First-principles data

At the HSE06@PBE level, hexagonal BN in P6̄m2 (uniaxial strain ∥ [112̄0]: -1%) shows a theoretical VBM–CBM gap of 5.65 eV. Experimentally, unstrained BN (P-6m2) has an optical gap of 6.04 eV (deep-UV cryogenic micro-photoluminescence of the exciton).
At the PET-OMAD-S (machine-learned potential) level, tetragonal Ba₂PbSnO₆ in P4/mmm (uniaxial strain ∥ [110]: +1%) shows a strain energy of 0.980 meV per atom and an axial stress under uniaxial loading (tensile positive) of 2.069 GPa.
According to r2SCAN meta-GGA, monoclinic Li₂TaNbO₆ in C2 (under biaxial strain of +2% in the (100) plane, other dimensions fixed) has a theoretical VBM–CBM gap of 4.23 eV.
According to rSCAN, trigonal Ga₄SeS₃ in P3m1 (remark: doubtful: it includes the strain energy of another functional's geometry) has a formation enthalpy of -0.76 eV per atom.
According to DFT (PBE), monoclinic KFeCr₂O₈ in C2/m ((001) in-plane biaxial strain of -2%) has a maximum local spin moment of 3.870 μB, a strain energy of 3.762 meV per atom and a mean in-plane stress σ∥ (positive = tensile) of -1.681 GPa.
At the DFT (PBEsol) level, orthorhombic CoAl₇ in Cmmm (remark: doubtful: the k-mesh, or the interpolation on it, may be too coarse) shows a DOS near EF (about ±0.2 eV) of 0.380 states/eV per atom.
According to r2SCAN meta-GGA, a nanosheet of Y₂Te₂S has a conduction band minimum below the vacuum level of 5.03 eV.
At the MACE-MPA-0 (machine-learned potential) level, Mg2AsI in R3m shows a softest optical mode frequency at q = 0 (negative if unstable) of 50.79 cm^-1.
At the vdW-DF-cx level, trigonal Pb₂ZnTe₃ in P3̄m1 shows an atomic volume of 30.6 Å3/atom.
According to DFT (PBE), trigonal TiO₂ in P3₂21 has an atomic volume of 20.2 Å3/atom. In experiments on TiO2 (P42/mnm), the volume is 10.38 Å³/atom (diffraction).
According to HSE06@PBE, K4PbCSe in R3m has a theoretical lowest direct bandgap of 1.727 eV.
According to LDA (VWN), rhombohedral LaLuCO in R3m (uniaxial strain ∥ [0001]: +1.5%) (remark: doubtful: the gap is so narrow that the bands may be crossed or inverted) has a theoretical VBM–CBM gap of 0.04 eV.
At the DFT (PBE) level, monoclinic RuNiGe₂ in P2₁ (under biaxial strain of +1.5% in the (010) plane, other dimensions fixed) shows a mean NN distance of 2.457 angstrom, a minimum first-shell distance around Ru of 2.475 angstrom and a longest Ru bond length in the first coordination shell of 3.062 angstrom.
According to DFT (PBEsol), orthorhombic Sr₂Ca₂As₂O in Cmm2 ((100) in-plane biaxial strain of -1%) has a reciprocal of the direction-averaged inverse hole effective mass of 0.471 mₑ, a strain energy of 1.891 meV per atom and a mean in-plane stress σ∥ (positive = tensile) of -1.190 GPa.
At the HSE06@PBE level, orthorhombic HfZrO₄ in Pmmn (at a pressure of 4.5 GPa) shows a theoretical lowest direct bandgap of 6.304 eV.
At the B3LYP level, monoclinic Co₂SiWO₇ in Cm shows a maximum local spin moment of 2.689 μB.
According to HSE06@PBE, orthorhombic BC₂P in P222₁ has a theoretical VBM–CBM gap of 1.63 eV.
At the GFN1-xTB (tight binding) level, SnSi5 in Imm2 (-2% biaxial strain in the (001) plane) shows a strain energy of 7.170 meV per atom and a mean in-plane stress σ∥ (positive = tensile) of -2.477 GPa.
According to DFT (PBEsol), tetragonal Sr₂HfSnO₆ in I4/m has a theoretical lowest direct bandgap of 4.465 eV.
According to r2SCAN+rVV10, orthorhombic Ti₃MoSi₃Ge in Pmm2 ((100) in-plane biaxial strain of +2.4%) (remark: doubtful) has a strain energy of 10.70 meV per atom.
According to PET-OMat-S (machine-learned potential), monoclinic Nb₃W₃Co₆Ag in Cm (remark: without LO-TO splitting) has a highest-frequency Γ mode without LO–TO splitting of 373 cm^-1.
At the PBE+D3(BJ) level, HfSnCl8 in P2 (-3% uniaxial strain along [100]) (remark: doubtful) shows a reciprocal of the direction-averaged inverse hole effective mass of 2.009 mₑ.
According to DFT (PBE), orthorhombic IrCuAl₄ in Cmmm has a DOS near EF (about ±0.2 eV) of 0.379 states/eV per atom.
According to MACE-MPA-0 (machine-learned potential), cubic PtCuTi in F4̄3m has an atomic volume of 16.3 Å3/atom.
At the PET-OMat-S (machine-learned potential) level, HfVO4 in Pmn21 shows a compression modulus of 150 GPa.
According to DFT (PBE), rhombohedral GdYO₂ in R3m ((0001) in-plane biaxial strain of +2%) has an a of 3.852 angstrom, a cell length c of 18.24 angstrom, a calculated density of 5.912 g/cc, a mean NN distance of 2.300 angstrom, a minimum first-shell distance around Gd of 2.361 angstrom and a longest Gd bond length in the first coordination shell of 2.377 angstrom.
At the r2SCAN meta-GGA level, hexagonal LiHgSn in P6₃/mmc shows a DOS near EF (about ±0.2 eV) of 0.446 states/eV per atom.
At the revTPSS level, orthorhombic Ag₁₁CuSn₄ in Pmm2 ((001) in-plane biaxial strain of -1.2%) (remark: doubtful: the k-mesh, or the interpolation on it, may be too coarse) shows a DOS near EF (about ±0.4 eV) of 0.262 states/eV per atom.
According to GW (G0W0@LDA), cubic LiZnF₃ in Pm3̄m has a theoretical VBM–CBM gap of 2.74 eV.
According to PET-OMat-S (machine-learned potential), L10 PtZn in P4/mmm ((001) in-plane biaxial strain of +1%) (remark: without LO-TO splitting) has a highest-frequency Γ mode without LO–TO splitting of 186 cm^-1.
At the DFT (PBEsol) level, orthorhombic Ru₂CuNi in Pmmm (under biaxial strain of +3% in the (001) plane, other dimensions fixed) shows a mean NN distance of 2.540 angstrom, a minimum first-shell distance around Cu of 2.555 angstrom and a longest Cu bond length in the first coordination shell of 2.667 angstrom.
According to DFT (PBE), ZrTiGe2 in R-3m (+0.8% uniaxial strain along [0001]) has an average Poisson strain of -0.337 %.